Computed values

tetragonal BeAg2Br4 (I-42m, No. 121) was studied in rSCAN (remark: doubtful: it includes the strain energy of another functional's geometry), where its ΔH_f equals -0.84 eV per atom.
InP (+2% biaxial strain in the (110) plane) was studied in LDA+SOC, where its lowest zone-center optical phonon frequency (negative if imaginary) equals 288.8 cm⁻¹.
LiInTe2 (P-3m1) (+0.75% uniaxial strain along [11-20]) was studied in r2SCAN, where its V/N equals 27.5 Å3/atom.
rhombohedral Ag3SeF (R3, No. 146) (on the lattice of Ag3SF) was studied in PBEsol (remark: without LO-TO splitting), where its highest optical phonon frequency at Γ equals 298 cm⁻¹.
tetragonal ZrPtNiZn (I-4m2, No. 119) was studied in PET-OMat-S (machine-learned potential), where its V/N equals 15.7 Å3/atom.
Heusler LiAg2In (Fm-3m) was studied in r²SCAN+SOC, where its V/N equals 17.7 Å3/atom. In the lab, it shows a volume of 17.72 Å³/atom (diffraction).
Within rev-vdW-DF2, tetragonal RuRh2Pt (I-4m2, No. 119) (+1.5% uniaxial strain along [001], other dimensions held) is found to have a near-Fermi-level density of states (DOS, window half-width ≈ 0.2 eV) of 1.255 states/eV per atom, an average Fermi velocity of 4.322 10⁵ m/s, an E_strained − E_unstrained of 4.385 meV/atom and a σ_uniaxial (tensile > 0) of 6.393 GPa.
Within PBEsol, VNb (Fd-3m) (on the lattice of TaNb) is found to have a near-Fermi-level density of states (DOS, window half-width ≈ 0.2 eV) of 1.924 states/eV per atom, an average Fermi velocity of 3.487 10⁵ m/s and a spin polarisation near the Fermi level of -7.37 %.
Within PBEsol, cubic Ta6AlGe (Pm-3, No. 200) is found to have a lowest zone-center optical phonon frequency (negative if imaginary) of -47.46 cm⁻¹.
Within PBEsol, orthorhombic TiVW2N4 (Pmm2, No. 25) is found to have a near-Fermi-level density of states (DOS, window half-width ≈ 0.2 eV) of 0.324 states/eV per atom, an isotropic shear modulus μ (Hill approximation) of 233.8 GPa, an E_VRH of 576.7 GPa, a Poisson's ratio (Hill) of 0.233, a polycrystalline longitudinal sound velocity of 7.673 km s⁻¹ and a transverse elastic wave velocity in the polycrystal of 4.525 km s⁻¹.
Within r2SCAN, cubic YAlF6 (Fm-3m, No. 225) (remark: without LO-TO splitting) is found to have a highest optical phonon frequency at Γ of 660 cm⁻¹.
hexagonal HfAu2 (P6/mmm, No. 191) was studied in r2SCAN, where its V/N equals 18.3 Å3/atom.
Within PET-OMat-S+D3(BJ) (machine-learned potential), orthorhombic ordered In0.75Al0.25P0.75Sb0.25 (Pmm2, No. 25) (+2% biaxial strain in the (100) plane) (remark: without LO-TO splitting) is found to have a highest optical phonon frequency at Γ of 376 cm⁻¹.
Within PBEsol, monoclinic ordered Ga0.4Al0.6As (Cm, No. 8) (at 4 GPa) (remark: without LO-TO splitting) is found to have a highest optical phonon frequency at Γ of 384 cm⁻¹.
trigonal ordered Cs3TeSe0.5S0.5 (P3, No. 143) (on the lattice of Fr6Te2SeS) was studied in PET-MAD-S 1.6 (machine-learned potential) (remark: without LO-TO splitting), where its highest optical phonon frequency at Γ equals 382 cm⁻¹.
tetragonal HfIr (P4/mmm, No. 123) was studied in PBEsol (remark: without LO-TO splitting), where its highest optical phonon frequency at Γ equals 140 cm⁻¹.
tetragonal Ba2CaSbBr2Cl (P4/mmm, No. 123) was studied in HSE06, where its theoretical minimum direct band gap equals 1.699 eV, its direction-averaged hole mass m_h (harmonic mean) equals 0.319 mₑ, its isotropic shear modulus μ (Hill approximation) equals 15.48 GPa, its E_VRH equals 38.69 GPa, its elastic stiffness constant C11 equals 55.99 GPa and its elastic stiffness constant C12 equals 6.86 GPa.
Within HSE06, triclinic ordered Zn1.5Cd0.5BiPN4 (P1, No. 1) (on the lattice of Zn3CdIn2P2N8) is found to have an average distance from each atom to its closest neighbor of 1.805 Å and a mean distance d_avg of the 4 nearest atoms from the Bi site of 2.327 Å.
cubic PdAlSn (F-43m, No. 216) was studied in r2SCAN, where its near-Fermi-level density of states (DOS, window half-width ≈ 0.4 eV) equals 0.306 states/eV per atom, its largest normal-mode wavenumber at the simulation cell's Brillouin-zone center equals 236.5 cm⁻¹ and its formation energy referenced to the Fm-3m phases of PdAl2 and PdSn2 equals -0.363 meV/atom.
A15-type V3Ge was studied in r2SCAN, where its ρ_calc equals 7.051 g cm⁻³, its average distance from each atom to its closest neighbor equals 2.438 Å, its lattice parameter a equals 4.736 Å and its average distance from Ge to its 12 nearest neighbors equals 2.647 Å. Experimentally, it has a = 4.759 Å (β-W type).
Within DD-r²SCANH, ScIn2AlO6 (C2/m) is found to have a theoretical minimum direct band gap of 3.940 eV.
orthorhombic Au2B (Pnnm, No. 58) was studied in HISS (remark: without LO-TO splitting), where its highest optical phonon frequency at Γ equals 551 cm⁻¹.
Within optB86b-vdW, tetragonal LaHfGe (P4/nmm, No. 129) is found to have a V/N of 24.7 Å3/atom.
tetragonal TiGa2Al (I-4m2, No. 119) was studied in PBEsol, where its elastic stiffness constant C13 equals 48.24 GPa, its elastic stiffness constant C33 equals 222.3 GPa, its elastic stiffness constant C44 equals 86.50 GPa, its unscreened plasma energy averaged over polarisation directions equals 4.540 eV, its bare in-plane plasma frequency ω_p,ab equals 4.716 eV and its ħω_p,c equals 4.167 eV.